NbPtSe4 (C2/m) by PBE+D3(BJ) => average Se-site bond length (3 nearest neighbors) 2.574 Å
V₃HfN₄ (R-3m) by GFN1-xTB (tight binding) (remark: doubtful: it relaxed to a cell whose proportions differ from the given one's by over 8%) => bulk elastic modulus 187 GPa
VTiGe₄ (F222), +3% [010] uniaxial strain, lateral dimensions fixed by PET-OMat-S (machine-learned potential) => E(ε) − E(0) 8.699 meV/atom, uniaxial stress σ (positive in tension) 5.709 GPa
CsTlBr2 (P-3m1) by DFT (PBE) (remark: without LO-TO splitting) => maximum zone-center phonon frequency (no LO-TO splitting) 87 cm-1
GaTiO₃ (R3c) by DFT (LDA) => heat of formation -2.65 eV/atom
cubic Sn₃Y by DFT (PBE) => ν (Hill average) 0.370, polycrystalline longitudinal sound velocity 3.351 km/s, polycrystalline shear wave velocity 1.520 km/s, Debye characteristic temperature from elastic data 171.4 K [experiment: Debye temperature = 210 K (calorimetric)]
EuSrSeTe (R3m), -4.5% uniaxial strain along [0001] by SCAN => Fermi-surface average of v_F 1.350 10⁵ m/s, max. atomic spin moment m_s 6.654 μB
Cs₄N₃Cl₃ (Cm) by DFT (PBEsol) (remark: doubtful) => m_e* 2.60 m_e